Computed values

formula  space group  functional  result  expt.
hexagonal ordered W0.5Mo0.5S2  No. 174  HSE06 hybrid DFT  calculated smallest direct band-gap energy E_g,dir 1.85 eV  W0.5Mo0.5S2 (alloy, P63/mmc): smallest direct gap = 1.92 eV (80 K, reflectance)
rhombohedral AlTe (aluminum monotelluride)  No. 160  HSE06 hybrid DFT  calculated band gap E_g 1.48 eV  -
tetragonal FeZnO2  No. 131  r2SCAN+U  magnetic moment 0.00 μB/atom  -
tetragonal Sc2PdBa3O7  No. 123  r2SCAN meta-GGA  volume 15.7 A^3/atom  -